| Formula | Symmetry | System | expt. | Functional | Remark | Result |
|---|---|---|---|---|---|---|
| Eu2Co2I | P6_3/mmc, no. 194 | - | - | r²SCAN | - | shear modulus 27 GPa; Young's modulus E 67 GPa |
| Nb3AlC2 | P6_3/mmc, no. 194 | - | - | DFT-LDA | - | net spin moment 0.00 μ_B/atom |
| RuSi15C16 | Cm, no. 8 | - | - | HSE | - | calculated bandgap 2.19 eV |
| Ni (nickel) | - | (111) surface plane | - | r²SCAN | - | adsorption energy of intact H2O (r²SCAN) -0.37 eV |
| La3SnO6 | R-3, no. 148 | hydrogen interstitial (H_i) | - | the study of a defect (r2SCAN, against HSE06's band edges) | - | formation energy of the defect with the Fermi level at mid-gap, under growth conditions that favour it 0.31 eV |
| GaSi3C3N | Pm | - | - | r²SCAN | - | calculated bandgap 3.04 eV |
| chalcopyrite magnesium silicon phosphide | - | - | band gap = 2.34 eV (chalcopyrite, UV-vis-NIR transmittance) | an optimally tuned hybrid | - | calculated bandgap 2.22 eV |
| RuO4 (ruthenium tetroxide) | C2/c, no. 15 | - | density = 3.29 g/cm³ (monoclinic, 298 K) | r2SCAN+rVV10 | - | crystal density 3.82 g cm⁻³; energy relative to competing phases 89 meV per atom; cohesive energy of the solid 4.30 eV atom⁻¹ |
| SrPtIn | Pnma, no. 62 | - | - | r2SCAN+rVV10 | - | degree of elongation of the equilibrium particle shape 1.03; flatness of the equilibrium crystal habit 1.1; area fraction of the dominant facet family in the Wulff shape 33 %; mean surface energy of the equilibrium morphology 0.94 J/m2; E_f of a 5 nm nanoparticle -0.686 eV atom⁻¹; sphericity Ψ of the equilibrium particle shape 0.95 |
| BaCu2SnS4 (CBTS) | P3_121, no. 152 | - | BaCu2SnS4 (trigonal P31): electronic permittivity = 4.8 (film, spectroscopic ellipsometry) | r²SCAN | - | electronic contribution to the dielectric constant from r2SCAN 7.86 |
| Sc2BiSe | P6_3/mmc, no. 194 | - | - | r²SCAN | - | net spin moment 0.00 μ_B/atom |
| CrFe2B4 | Immm, no. 71 | - | - | r²SCAN | - | net spin moment 0.00 μ_B/atom |
| TaNbC2(10-14) surface | R-3m, no. 166 | - | - | r²SCAN | - | adsorption energy of intact NH3 (r²SCAN) -0.86 eV |
| Sc3Te2Se2 | C2/m, no. 12 | - | - | r²SCAN | - | shear modulus 36 GPa; Young's modulus E 88 GPa |
| Ca12Bi7Ge12SbO48 | R3, no. 146 | no spin | - | r2SCANh | - | calculated bandgap 3.73 eV |
| AlN | Fm-3m | (100) surface | AlN (P63mc): electron affinity = 1.9 eV, ionisation energy = 9.5 eV (air-exposed epitaxial film, unchanged after sputter and anneal, synchrotron ARUPS) | r²SCAN | - | semilocal EA -0.72 eV; semi-local DFT ionization potential (IP) 4.80 eV |
| CaCd4Te5 | P3m1, no. 156 | - | - | r2SCAN+rVV10 | - | net spin moment 0.00 μ_B/atom |
| Ca3Y2Si3O12 | Pnma, no. 62 | - | - | r²SCAN | - | shear modulus 55 GPa; Young's modulus E 142 GPa |
| PbAuO2 | P-1, no. 2 | - | - | r²SCAN | - | absolute CBM offset between spin channels 0.00 eV; CB to CB+1 separation ΔE at the CBM k-point 2.76 eV; minimum energy spacing between the highest and second-highest valence bands near the band edge 0.86 eV; effective hole mass m_h* along the direction of smallest mass 0.35 m_e; largest principal effective mass of holes 2.49 m_e; splitting between the spin-up and spin-down valence band maxima 0.00 eV |
| Sc2TiN3 | Immm | (001) surface | - | r²SCAN | - | E_surf 1.37 J/m2 |
| Ra4CaHf5O15(12-35) surface | R-3m, no. 166 | - | - | r²SCAN | - | E_surf 1.44 J/m2 |
| Ta3O6N | Cm, no. 8 | - | - | G0W0 with the Bethe-Salpeter equation (from r2SCAN) | - | G0W0-BSE energy of the first direct exciton 3.60 eV; calculated excitonic binding energy entering the optical bandgap 0.38 eV |
| KCdI3 | C2/c | - | - | HSE | - | ΔE_f -1.09 eV atom⁻¹ |
| TaNiGe | Pnma, no. 62 | neutral tantalum vacancy (V_Ta), Ta-rich | - | r²SCAN | - | defect formation energy 1.93 eV |
| RaMo3Te3 | P6_3/m, no. 176 | - | - | r2SCAN+rVV10 | - | volume per atom 26.9 Å³ per atom |
| FeGe3S8F48 | C2/m, no. 12 | - | - | r2SCAN+rVV10 | the magnetic order is undecided | net spin moment 0.07 μ_B/atom |
| Ga4As3P | P-43m | - | - | r2SCAN+rVV10 | - | shear modulus 50 GPa; Young's modulus E 124 GPa |
| Cu2ZnSiSe4 (copper zinc silicon selenide) | Pmn2_1, no. 31 | - | - | GGA-PBEsol | - | ΔE_f -0.38 eV atom⁻¹ |
| Ca2Mn2As2O | C2/m, no. 12 | - | - | r²SCAN | - | net spin moment 0.00 μ_B/atom |
| fcc lead(331) surface | - | - | Pb (fcc, Fm-3m): work function = 4.25 eV (photoelectric emission) | r2SCAN+rVV10 | - | electron work function 3.86 eV |
| Li3FeCr2O6 | C2/m, no. 12 | - | - | r2SCAN+U | - | volume per atom 8.9 Å³ per atom |
| Y8MnSc18N27(111) surface | C2/m, no. 12 | - | - | r²SCAN | - | E_surf 1.81 J/m2 |